Calculated properties

When hexagonal In2O3 (space group P63/mmc, No. 194) is calculated with BLYP (remark: without LO-TO splitting), the top optical phonon is 558 cm-1. As measured, In2O3 (cubic bixbyite, Ia-3) has a highest zone-centre phonon of 636.2 cm⁻¹ (single crystal, 10 K, Raman spectroscopy).

When cubic Mg2Sc6C (space group Fm-3m, No. 225) is calculated with GGA-PBEsol (remark: without LO-TO splitting), the top optical phonon is 459 cm-1.

When tetragonal Ti4WGa3 (space group P4/mmm, No. 123) is calculated with PET-OMat-S (machine-learned potential) (remark: without LO-TO splitting), the top optical phonon is 270 cm-1.

We ran r²SCAN+D4 on BaSiP2O8 (space group C2/m) (at 6 GPa) (remark: without LO-TO splitting) and found that its top optical phonon is 1236 cm-1.

We ran MACE-MPA-0 (machine-learned potential) on rhombohedral Ga4BAs5 (space group R3m, No. 160) (+1% strain along [11-20], no Poisson relaxation) (remark: without LO-TO splitting) and found that its top optical phonon is 426 cm-1.

When tetragonal CdGa2O4 (space group P-42m, No. 111) is calculated with GGA-PBEsol (remark: without LO-TO splitting), the top optical phonon is 661 cm-1.

When stannite-type Cu2MnSnS4 (biaxial ε_∥ = +1%, (110) plane) is calculated with GGA-PBEsol (remark: without LO-TO splitting), the top optical phonon is 324 cm-1.

We ran PET-MAD-S 1.6 (machine-learned potential) on rhombohedral MgLaAgAu (space group R3m, No. 160) (remark: without LO-TO splitting) and found that its top optical phonon is 229 cm-1.

We ran MACE-MPA-0 (machine-learned potential) on monoclinic MgAg2SnSSe3 (space group Cm, No. 8) (remark: without LO-TO splitting) and found that its top optical phonon is 287 cm-1.

When rhombohedral GaAlPAs (space group R3m, No. 160) (uniaxial [0001] strain of -1%) is calculated with HSE (remark: without LO-TO splitting), the top optical phonon is 438 cm-1.

When tetragonal LaRu2GeP (space group I4mm, No. 107) (biaxial ε_∥ = +1%, (001) plane) is calculated with r²SCAN (remark: without LO-TO splitting), the top optical phonon is 344 cm-1.

When ZrS (space group P4/nmm) is calculated with GFN1-xTB (tight binding) (remark: without LO-TO splitting), the top optical phonon is 200 cm-1.